Formula  Space group  System  Functional  Remark  Result  experimental value
Ga3InPSb2As  #25  -  DFT (LDA)  without LO-TO splitting  highest optical phonon frequency at Γ 317 cm⁻¹  -
Ta2SiP  #99  -  DFT-PBEsol  -  lowest zone-center optical phonon frequency (negative if imaginary) 101.8 cm⁻¹; phonon-limited basal-plane resistivity at 300 K 20.39 uOhm cm; EPC constant λ 0.479; electronic mean free path ℓ at 300 K 5.682 nm  -
AlCo2La2  #71  -  DFT-PBEsol  -  mean atomic volume 20 Å³ per atom  -
CuNiZr4  #65  -  DFT-r2SCAN  -  mean density of states in a window of roughly ±0.2 eV centred on E_F 0.784 states/eV per atom  -
LuYPAsO8  #119  -  HSE06+BSE  doubtful  binding energy of the first direct exciton 0.873 eV; BSE refractive index at 589 nm 1.871  -
CdSrBa2S4  #10  -  evGW@r²SCAN  -  calculated band gap 3.4 eV  -
Ni3In  Pm-3m  +1% uniaxial strain along [110]  PBEsol+DMFT  -  calculated band gap 0.0 eV  unstrained Ni3In (P63/mmc): band gap 0 eV (a metal, no gap)
CaMg2P2  P-3m1  -1.2% uniaxial strain along [0001]  PET-OMat-S (machine-learned potential)  without LO-TO splitting  highest optical phonon frequency at Γ 316 cm⁻¹  -
NiTi3  #123  -  WC  -  mean density of states in a window of roughly ±0.2 eV centred on E_F 1.133 states/eV per atom; mean Fermi speed 2.392 10⁵ m/s  -
NbTaSc2Se8  #5  -  DFT-HSE06  -  heat of formation -1.1 eV atom⁻¹  -
HgP2  #33  uniaxially strained by -1.5% along [001]  DD-PBE0+SOC  -  calculated band gap 1.6 eV  -
InHCl  #139  -  DFT-r2SCAN  doubtful: two programs disagree under PBEsol  extraordinary minus ordinary refractive index -0.212  -
ZnMgS2  #122  -  DFT-HSE06  -  mean atomic volume 21 Å³ per atom  -
WN  #62  -  PET-OMat-S (machine-learned potential)  -  energy relative to the Cm phase 152.9 meV/atom  -
FeHfBa2O6  #225  -  PET-OMat-S (machine-learned potential)  -  mean atomic volume 14 Å³ per atom  -
CsIF6  R-3  +2% biaxial strain in the (10-10) plane  mBJ  -  calculated band gap 4.8 eV  -